DFT results

Task: estimate the hybrid DFT (HSE06) result for orthorhombic SrVO3Cl (Pnma).
Answer: computed smallest valence-to-conduction band separation at the same k-point 3.43 eV and computed SOC-corrected band gap 3.43 eV

Q: What does hybrid DFT (HSE06) give for tetragonal praseodymium oxytelluride (Pr2O2Te) (I4/mmm) (remark: 4f levels left out)?
A: The computed smallest valence-to-conduction band separation at the same k-point is 2.96 eV, the computed SOC-corrected band gap is 2.24 eV and the computed direct band gap with SOC is 2.69 eV.
As measured, it has an optical gap of 2.6 eV (roughly, at an unstated temperature, from a diffuse-reflectance Tauc plot, on a powder).

Task: estimate the hybrid DFT (HSE06) result for monoclinic C9H11MnN9O2 (C2/c).
Answer: computed smallest valence-to-conduction band separation at the same k-point 2.95 eV

Task: estimate the hybrid DFT (HSE06) result for Na2Ti3Cl8 (C2/m).
Answer: computed smallest valence-to-conduction band separation at the same k-point 2.81 eV

Task: estimate the hybrid DFT (HSE06) result for hexagonal La3GaCrS7 (P63).
Answer: computed smallest valence-to-conduction band separation at the same k-point 1.71 eV

Task: estimate the hybrid DFT (HSE06) result for AlTa2O6 (P42/mnm).
Answer: computed smallest valence-to-conduction band separation at the same k-point 1.54 eV

Q: What does DFT (r2SCAN) give for CsTl2RhF6 (P21/c)?
A: The computed smallest valence-to-conduction band separation at the same k-point is 2.40 eV and the computed SOC-corrected band gap is 2.27 eV.

Q: What does r²SCAN+U give for cobaltomenite (CoSeO3·2H2O)?
A: The computed smallest valence-to-conduction band separation at the same k-point is 3.70 eV.

Task: estimate the DFT (r2SCAN) result for BaCaBiAmO6 (P-1).
Answer: computed smallest valence-to-conduction band separation at the same k-point 1.02 eV and computed SOC-corrected band gap 0.91 eV

Q: What does hybrid DFT (HSE06) give for triclinic C6H24Cl6N3Sb (P-1)?
A: The computed smallest valence-to-conduction band separation at the same k-point is 4.60 eV, the computed SOC-corrected band gap is 4.50 eV and the computed direct band gap with SOC is 4.50 eV.

Task: estimate the hybrid DFT (HSE06) result for MnTeO4 (P2/c).
Answer: computed smallest valence-to-conduction band separation at the same k-point 1.90 eV and computed SOC-corrected band gap 1.35 eV

Task: estimate the GW (G0W0@r²SCAN) result for beta-zinc pyrovanadate.
Answer: computed smallest valence-to-conduction band separation at the same k-point 4.07 eV, quasiparticle weight at the valence band maximum 0.73, quasiparticle weight at the conduction band minimum 0.73, computed SOC-corrected band gap 3.79 eV and computed direct band gap with SOC 4.07 eV

Task: estimate the hybrid DFT (HSE06) result for orthorhombic CaAu2P4 (Fddd).
Answer: computed smallest valence-to-conduction band separation at the same k-point 1.00 eV, computed SOC-corrected band gap 0.43 eV and computed direct band gap with SOC 1.03 eV

Q: What does hybrid DFT (HSE06) give for monoclinic Na3Ca2RhO6 (C2/m)?
A: The computed smallest valence-to-conduction band separation at the same k-point is 1.80 eV.

Q: What does r²SCAN+U give for triclinic Fe15Ge8O36 (P-1)?
A: The computed smallest valence-to-conduction band separation at the same k-point is 0.96 eV.

Task: estimate the hybrid DFT (HSE06) result for orthorhombic RbLaTeBr2 (Cmcm).
Answer: computed smallest valence-to-conduction band separation at the same k-point 1.78 eV, computed SOC-corrected band gap 1.50 eV and computed direct band gap with SOC 1.50 eV

Q: What does hybrid DFT (HSE06) give for Zn2Ge2AsP3 (C2)?
A: The computed smallest valence-to-conduction band separation at the same k-point is 1.94 eV and the computed SOC-corrected band gap is 1.78 eV.

Q: What does hybrid DFT (HSE06) give for Ba5Tm8Zn4O21 (I4/m) (remark: 4f levels left out)?
A: The computed smallest valence-to-conduction band separation at the same k-point is 5.03 eV.

Q: What does hybrid DFT (HSE06) give for monoclinic GeV2I6 (C2/m)?
A: The computed smallest valence-to-conduction band separation at the same k-point is 2.74 eV and the computed SOC-corrected band gap is 2.63 eV.

Task: estimate the r²SCAN+rVV10 result for triclinic C13H10ClN3OS (P-1).
Answer: computed smallest valence-to-conduction band separation at the same k-point 2.93 eV

Q: What does hybrid DFT (HSE06) give for triclinic C14H8N2O6U (P-1)?
A: The computed smallest valence-to-conduction band separation at the same k-point is 2.79 eV, the computed SOC-corrected band gap is 2.66 eV and the computed direct band gap with SOC is 2.78 eV.

Task: estimate the hybrid DFT (HSE06) result for Na2Ni(CO3)2 (R-3).
Answer: computed smallest valence-to-conduction band separation at the same k-point 5.17 eV

Task: estimate the hybrid DFT (HSE06) result for monoclinic AgPH2Se2 (C2/m).
Answer: computed smallest valence-to-conduction band separation at the same k-point 2.16 eV and computed SOC-corrected band gap 2.13 eV

Task: estimate the hybrid DFT (HSE06) result for orthorhombic KLiBaH4 (Cmcm).
Answer: computed smallest valence-to-conduction band separation at the same k-point 4.37 eV and computed SOC-corrected band gap 3.92 eV

Task: estimate the hybrid DFT (HSE06) result for triclinic SrCa3La2Sb2O12 (P1).
Answer: computed smallest valence-to-conduction band separation at the same k-point 5.95 eV, computed SOC-corrected band gap 5.72 eV and computed direct band gap with SOC 5.95 eV

Task: estimate the r²SCAN+rVV10 result for Cs2AgBaBr5 (Cmc21).
Answer: computed smallest valence-to-conduction band separation at the same k-point 3.18 eV

Q: What does hybrid DFT (HSE06) give for MoO3 (P4/nmm)?
A: The computed smallest valence-to-conduction band separation at the same k-point is 0.82 eV, the computed SOC-corrected band gap is 0.82 eV and the computed direct band gap with SOC is 0.82 eV.
As measured, MoO3 (Pnma) has a band gap of 2.8 eV (powder, diffuse reflectance). As measured, MoO3 (orthorhombic alpha-MoO3, Pnma) has a smallest direct gap of 3.2 eV (nanostructure, diffuse reflectance spectroscopy).

Q: What does hybrid DFT (HSE06) give for monoclinic Y(OH)Se (P21/m)?
A: The computed smallest valence-to-conduction band separation at the same k-point is 3.78 eV and the computed SOC-corrected band gap is 3.04 eV.

Task: estimate the hybrid DFT (HSE06) result for Bi2CrO6 (Aea2).
Answer: computed smallest valence-to-conduction band separation at the same k-point 2.72 eV, computed SOC-corrected band gap 2.48 eV and computed direct band gap with SOC 2.63 eV
Experimentally, Bi2CrO6 (phase not stated) has a band gap of 2.05 eV.

Task: estimate the hybrid DFT (HSE06) result for cubic Cs2KUCl6 (Fm-3m).
Answer: computed smallest valence-to-conduction band separation at the same k-point 2.67 eV

Task: estimate the hybrid DFT (HSE06) result for triclinic Cs3CuHf2Te10 (P-1).
Answer: computed smallest valence-to-conduction band separation at the same k-point 1.82 eV, computed SOC-corrected band gap 1.67 eV and computed direct band gap with SOC 1.74 eV

Q: What does r²SCAN+U give for triclinic NaPuF5 (P-1)?
A: The computed smallest valence-to-conduction band separation at the same k-point is 2.04 eV and the computed SOC-corrected band gap is 1.85 eV.